Simulation summary

DD-r2SCANH gives Se_Cl (site 1 of 2) in Li6NCl3 (P-3m1) (1 out of 12) (remark: doubtful) a computed largest eigenvalue gap in the neighborhood of the Fermi level of 4.074 eV, a total magnetization of the cell of 0.000 Bohr magnetons and a largest local magnetic moment (spin contribution) of 0.000 Bohr magnetons. HSE06+D3(BJ) predicts that I_Te (next to 3 In) in ordered In0.625Ga0.375Te0.25Se0.75 (P3m1) (1 out of 6) has a computed largest eigenvalue gap in the neighborhood of the Fermi level of 0.783 eV and a computed highest occupied to lowest unoccupied eigenvalue gap of 0.000 eV. DFT-HSE06 predicts that Te_As in ordered BaAgAs0.5Sb0.5 (P-6m2) (1 out of 4) has a computed largest eigenvalue gap in the neighborhood of the Fermi level of 0.431 eV and a computed highest occupied to lowest unoccupied eigenvalue gap of 0.000 eV. r2SCAN+D3(BJ) predicts that GaAl2N3 (I-4m2) has a computed largest eigenvalue gap in the neighborhood of the Fermi level of 3.796 eV and a computed highest occupied to lowest unoccupied eigenvalue gap of 3.796 eV. In experiments on GaAl2N3 (alloy, P63mc), the band gap is 4.87 eV (film, optical transmittance and reflectance). DFT-r2SCAN predicts that potassium telluride (K2Te5) (C2/m) has a computed largest eigenvalue gap in the neighborhood of the Fermi level of 0.492 eV and a computed highest occupied to lowest unoccupied eigenvalue gap of 0.492 eV. HSE06+D3(BJ) gives Ge_In (site 4 of 4) in ordered InSe0.75S0.25 (Pmm2) (1 out of 16) (remark: doubtful) a computed largest eigenvalue gap in the neighborhood of the Fermi level of 0.288 eV, a total magnetization of the cell of 0.500 Bohr magnetons and a largest local magnetic moment (spin contribution) of 0.079 Bohr magnetons. RS-DDH gives Si_Al in cesium lithium aluminum chloride (Cs2LiAlCl6) (Fm-3m) (1 out of 4) a computed largest eigenvalue gap in the neighborhood of the Fermi level of 2.489 eV, a computed highest occupied to lowest unoccupied eigenvalue gap of 2.353 eV, a total magnetization of the cell of 1 Bohr magnetons and a largest local magnetic moment (spin contribution) of 0.312 Bohr magnetons. DFT (LDA) predicts that Fe_Si (site 2 of 3) in HP2-silicon disulfide (1 out of 12) has a computed largest eigenvalue gap in the neighborhood of the Fermi level of 0.418 eV and a computed highest occupied to lowest unoccupied eigenvalue gap of 0.348 eV. HSE06+D3(BJ) gives Nb_Hf (site 1 of 2) in ordered Hf0.8Zr0.2S2 (P-3m1) (1 out of 12) (remark: doubtful) a computed largest eigenvalue gap in the neighborhood of the Fermi level of 0.607 eV. DFT-HSE06 predicts that Sr3Sc2Cu2O5Se2 (I4/mmm) has a computed largest eigenvalue gap in the neighborhood of the Fermi level of 2.767 eV and a computed highest occupied to lowest unoccupied eigenvalue gap of 2.767 eV. Measurements on it find a band gap of 2.9 eV. DFT-HSE06 gives Ca substituting for Lu in LiLuPdGe (F-43m) (1 in 8) a computed largest eigenvalue gap in the neighborhood of the Fermi level of 0.461 eV and a computed highest occupied to lowest unoccupied eigenvalue gap of 0.000 eV. DFT-HSE06 predicts that TlSe-type InGaTe2 (I4/mcm) has a computed largest eigenvalue gap in the neighborhood of the Fermi level of 0.200 eV and a computed highest occupied to lowest unoccupied eigenvalue gap of 0.200 eV. r2SCAN+D3(BJ) predicts that potassium bismuth oxide (K3BiO4) (P-1) (remark: doubtful) has a computed largest eigenvalue gap in the neighborhood of the Fermi level of 2.373 eV. DD-RSH-CAM gives mercurous tungstate (C2/c) a computed largest eigenvalue gap in the neighborhood of the Fermi level of 3.097 eV and a computed highest occupied to lowest unoccupied eigenvalue gap of 3.097 eV. PBE0 gives Pb substituting for Ge in CaTiGeO5 (C2/c) (1 in 4) a computed largest eigenvalue gap in the neighborhood of the Fermi level of 4.364 eV and a computed highest occupied to lowest unoccupied eigenvalue gap of 4.364 eV. HSE12+SOC gives As_N in cubic hafnium(IV) nitride (1 out of 16) a computed largest eigenvalue gap in the neighborhood of the Fermi level of 2.207 eV and a computed highest occupied to lowest unoccupied eigenvalue gap of 2.207 eV. Experimentally, undoped Hf3N4 (I-43d) has a band gap of 1.8 eV (at an unstated temperature, by x-ray absorption and emission). DFT-HSE06 gives B_Ga in zinc-blende gallium antimonide (F-43m) (1 out of 16) a computed largest eigenvalue gap in the neighborhood of the Fermi level of 0.794 eV and a computed highest occupied to lowest unoccupied eigenvalue gap of 0.794 eV. Measurements on undoped GaSb (ZnS type, F-43m) find a band gap of 0.7 eV (298 K). BEEF-vdW predicts that P_S (next to 2 Be) in beryllium mercury zinc sulfide (BeHgZnS3) (Imm2) (1 out of 15) has a computed largest eigenvalue gap in the neighborhood of the Fermi level of 1.123 eV and a computed highest occupied to lowest unoccupied eigenvalue gap of 0.124 eV. GW (G0W0@r2SCAN) predicts that neutral Va_O (site 3 of 3) in strontium aluminum bismuth oxide (Sr2AlBiO6) (P2_1/c) (40-site supercell) has a computed largest eigenvalue gap in the neighborhood of the Fermi level of 2.777 eV and a computed highest occupied to lowest unoccupied eigenvalue gap of 2.777 eV. evGW0@r2SCAN gives Se_S (site 2 of 2) in ordered Mg0.5Zn0.5S (Pna2_1) (1 out of 16) a computed largest eigenvalue gap in the neighborhood of the Fermi level of 4.628 eV and a computed highest occupied to lowest unoccupied eigenvalue gap of 4.628 eV. DD-r2SCANH predicts that Se_Br in TlBr2I (C2/m) (1 out of 16) (remark: doubtful) has a computed largest eigenvalue gap in the neighborhood of the Fermi level of 1.321 eV and a computed highest occupied to lowest unoccupied eigenvalue gap of 1.321 eV. r2SCAN0 gives In_Al in calcium aluminum arsenide (Ca3Al2As4) (C2/c) (1 out of 8) a computed largest eigenvalue gap in the neighborhood of the Fermi level of 2.590 eV and a computed highest occupied to lowest unoccupied eigenvalue gap of 2.590 eV. DFT-HSE06 gives Bi_Cd in Cu2CdGeS2Te2 (C2) (1 out of 4) a computed largest eigenvalue gap in the neighborhood of the Fermi level of 0.642 eV and a computed highest occupied to lowest unoccupied eigenvalue gap of 0.000 eV. DFT-PBEsol gives In_Sc in RbScGeBr6 (P312) (1 out of 6) a computed largest eigenvalue gap in the neighborhood of the Fermi level of 2.329 eV and a computed highest occupied to lowest unoccupied eigenvalue gap of 2.329 eV.